First-principles data

CdHfO$_{3}$ (space group #63) by mBEEF => heat of formation -2.66 eV atom⁻¹
TaZnGaMg (space group #119), in the unit cell of TaZnGaAl by r²SCAN => minimum optical phonon frequency ω$_{min}$ at the Γ point (imaginary modes negative) 98.52 cm^-1
HgSe (space group #5) by rVV10 => cell volume per atom 27.6 Å³ per atom [expt.: HgSe (F-43m): volume 28.15 Å³/atom (diffraction)]
AgHg2BSe4 (space group Pmn21) by HSE => cell volume per atom 24.1 Å³ per atom
BaSrPtGe (space group #160) by GGA-PBEsol => heat of formation -0.71 eV atom⁻¹
BaSrB$_{2}$S$_{5}$ (space group #1) by r²SCAN => cell parameter a 5.663 Å, unit-cell edge length b 6.335 Å, c lattice constant 7.955 Å, ρ 2.794 g/cm³, average nearest-neighbor distance 2.077 Å
PdCu3 (space group I4/mmm) by GGA-PBEsol => electron-phonon resistivity at 300 K 2.1 μΩ cm
AgSO$_{3}$ (space group #11) by mBEEF => direction-averaged hole mass m$_{h}$ (harmonic mean) 1.542 m0
LaPd$_{4}$Zn (space group #216) by r²SCAN => ρ 9.605 g/cm³, average nearest-neighbor distance 2.822 Å, cell parameter a 7.581 Å, avg. NN distance at the Pd site (6 neighbors) 2.680 Å
XA-type Fe$_{2}$CoSi, (001) biaxial strain, ε = +0.75% by r²SCAN => magnetic moment per atom 1.33 μB/atom [expt.: unstrained Fe2CoSi (inverse Heusler Xa (Hg2CuTi type), F-43m): saturation moment per atom 1.248 μB]
ZrNbWN$_{3}$ (space group #164) by r²SCAN+rVV10 => cell volume per atom 10.9 Å³ per atom
calcite CaCO$_{3}$, at 2.5 gigapascals by DFT-LDA => calculated lowest direct band-gap energy E$_{dir}$ 5.138 eV
Ti$_{5}$Ag$_{3}$ (space group #115) by vdW-DF => magnetic moment per atom 0.20 μB/atom
SnGeSi$_{4}$ (space group #119), (001) biaxial strain, ε = -1.5% by GFN1-xTB (tight binding) => strain energy 3.474 meV/atom, average in-plane stress (tensile positive) -1.582 GPa
Pb$_{2}$GeSi$_{2}$ (space group #166) by PET-OMAD-S (machine-learned potential) => heat of formation 0.26 eV atom⁻¹
TiNbNi$_{2}$Zn$_{2}$ (space group #164), at 10 gigapascals by rVV10 => cell volume per atom 13.2 Å³ per atom